Calculated properties

A neutral Rb antisite on the Cs site in tetragonal CsRbTe (P4/nmm) (supercell size: 24 atoms, reference: pure elements) was studied in vdW-DF3-opt2, where its formation energy E_f equals 0.1 eV.
A slab model of the (100) surface of Ti2PtNi2 (slab thickness of about 10 Å, indexed in the ordered cell, Ni atoms nearest the surface replaced with Fe) was studied in DFT (r2SCAN) (remark: doubtful), where its workfunction equals 4.0 eV.
Within hybrid DFT (HSE06), O incorporated on the F sublattice in orthorhombic lanthanum sulfofluoride (Pnma) (site fraction 1/8) is found to have a calculated largest spacing between adjacent energy levels near the Fermi level of 2.304 eV, a calculated energy gap between occupied and unoccupied states of 1.762 eV, a total magnetization of the cell of 1 μB and a largest on-site spin moment of 0.345 μB. Experiment gives undoped LaSF (P4/nmm) a band gap of 2.8 eV (optical absorption edge).
Within r²SCAN+D3(BJ), a neutral As-on-Sn antisite in Y10Sn3As3 (P-62m) (32-atom cell) is found to have a density of electronic states g(E) within roughly 0.4 eV on either side of the Fermi level of 0.664 states/eV per atom.
The (100) surface of La4HfAs5 (I4) (9.4 Å film) was studied in DFT (r2SCAN), where its surface energy per unit area equals 0.9 J m⁻².
A (110)-oriented surface of orthorhombic red copper oxide (Cmcm) (film thickness 13.1 Å) was studied in hybrid DFT (HSE06), where its mean nearest-neighbor separation equals 1.843 Å, its film thickness t from the outermost nuclear positions equals 11.06 Å and its shortest interatomic contact equals 1.800 Å.
Hg incorporated on the In sublattice in monoclinic Cs2RbInI4 (P2/m) (site fraction 1/4) was studied in DFT-PBEsol, where its total magnetization of the cell equals 1 μB and its largest on-site spin moment equals 0.393 μB.
Within hybrid DFT (HSE06), the (001) surface of Ta5W6Mo (Immm) (6.8 Å film) (remark: doubtful: it includes the strain energy of another functional's geometry) is found to have a surface energy per unit area of 3.4 J m⁻².
Within DFT (LDA), a (100)-oriented surface of tetragonal BaZn2AsSb (P4/nmm) (film thickness 7.3 Å) is found to have a workfunction of 3.9 eV.
monoclinic HfTaCrN3 (C2/m) was studied in DFT-PBEsol, where its cell volume per atom equals 10 Å³/atom.
InGa5Sb6 (P3m1) was studied in hybrid DFT (HSE06), where its calculated largest spacing between adjacent energy levels near the Fermi level equals 0.432 eV and its calculated energy gap between occupied and unoccupied states equals 0.432 eV.
double perovskite Ba2LuBiO6 was studied in hybrid DFT (HSE06), where its calculated largest spacing between adjacent energy levels near the Fermi level equals 3.433 eV and its calculated energy gap between occupied and unoccupied states equals 3.433 eV.
Ni incorporated on the vanadium sublattice in orthorhombic MgVGaO4 (Imma) (site fraction 1/4) was studied in optPBE-vdW (remark: doubtful: it includes the strain energy of another functional's geometry), where its substitution energy E_sub equals 3.0 eV.
A neutral Al monovacancy in tetragonal MgHfAl2 (P4/mmm) (supercell size: 32 atoms) was studied in HSE03, where its density of electronic states g(E) within roughly 0.4 eV on either side of the Fermi level equals 0.293 states/eV per atom.
Cl incorporated on the S sublattice (site 3 of 5) in trigonal Hf3S5Te (P3m1) (site fraction 1/20) was studied in PET-MAD-S 1.6 (machine-learned potential) (remark: doubtful: it includes the strain energy of another functional's geometry), where its substitution energy E_sub equals -0.1 eV.
Within HISS+SOC, a (010) film of TaWMo2 (about 9 Å thick (on the ordered crystal's own axes), with Nb for the outermost Mo) is found to have a workfunction of 4.9 eV.
Within DFT (r2SCAN), the (001) surface of PtAgO2 (P2/m) (19.5 Å film) is found to have a mean nearest-neighbor separation of 2.045 Å, a film thickness t from the outermost nuclear positions of 17.97 Å and a shortest interatomic contact of 1.987 Å.
Within hybrid DFT (HSE06), the (100) surface of Ca2AgIn (Pmma) (10.5 Å film) is found to have a calculated band-gap energy of 0.0 eV.
Within DFT-PBEsol, the (0001) surface of Sr3Bi2 (R-3c) (10.8 Å film) is found to have an electron affinity (EA) of 2.0 eV.
A neutral Al antisite on the P site (site 5 of 6) in rhombohedral In6AlP6Sb (R3m) (supercell size: 42 atoms) was studied in DFT (r2SCAN) (remark: doubtful: the moment doesn't fit the electron count, so bands are partly filled on this k-mesh), where its calculated energy gap between occupied and unoccupied states equals 0.000 eV.
I substituting for Te in tetradymite (Bi2Te2S) (R-3m) (1 in 14) was studied in optB88-vdW (remark: doubtful: it includes the strain energy of another functional's geometry), where its substitution energy E_sub equals -0.2 eV.
Within DFT (r2SCAN), a neutral C monovacancy (next to 3 Hf and 3 Sc) in trigonal Sc3HfC2S2 (P3m1) (supercell size: 32 atoms) is found to have a density of electronic states g(E) within roughly 0.4 eV on either side of the Fermi level of 0.279 states/eV per atom.
A (110)-oriented surface of orthorhombic Cu2HgGeS2Se2 (Fmm2) (film thickness 8.4 Å) was studied in HSE12, where its electron affinity (EA) equals 5.7 eV.
Within r²SCAN+D4, a neutral N-on-P antisite (site 1 of 3) in Al3NP2 (P-4m2) (48-atom cell, from the pure elements) (remark: doubtful: it includes the strain energy of another functional's geometry) is found to have a formation energy E_f of -1.0 eV.
Within DFT (r2SCAN), a neutral S monovacancy (site 4 of 7) in monoclinic Mg3Pb5S7Se (Cm) (supercell size: 48 atoms, reference: pure elements) (remark: doubtful) is found to have a formation energy E_f of 3.9 eV.
Cl incorporated on the Se sublattice (site 1 of 2) in rhombohedral LaIr4Se8 (R-3m) (site fraction 1/16) was studied in vdW-DF2 (remark: doubtful: it includes the strain energy of another functional's geometry), where its substitution energy E_sub equals -1.2 eV.
A neutral Mo monovacancy (next to 6 S) in monoclinic NbMo3S7Se (Cm) (supercell size: 24 atoms) was studied in BEEF-vdW (remark: doubtful: the cell, or its vacuum, may be too small for this result), where its density of electronic states g(E) within roughly 0.4 eV on either side of the Fermi level equals 0.178 states/eV per atom.
S substituting for O in Sc6Al2O (Fm-3m) (1 in 4) was studied in SevenNet-l3i5 (machine-learned potential), where its substitution energy E_sub equals 3.2 eV.
Within DFT-PBEsol, Li incorporated on the Zn sublattice (next to 2 Pd and 10 Zn) in tetragonal PdZn8 (I4/mmm) (site fraction 1/24) is found to have a density of electronic states g(E) within roughly 0.4 eV on either side of the Fermi level of 0.248 states/eV per atom.
Mo (Im-3m) was studied in revTPSS, where its density of electronic states g(E) within roughly 0.4 eV on either side of the Fermi level equals 0.627 states/eV per atom.
Nb substituting for Ta in BaTa2As2O11 (R-3m) (25% Nb) was studied in hybrid DFT (HSE06), where its calculated largest spacing between adjacent energy levels near the Fermi level equals 4.011 eV and its calculated energy gap between occupied and unoccupied states equals 4.011 eV.
Within hybrid DFT (HSE06), tetragonal Cs2NiCl5 (I4mm) is found to have a calculated band-gap energy of 1.9 eV.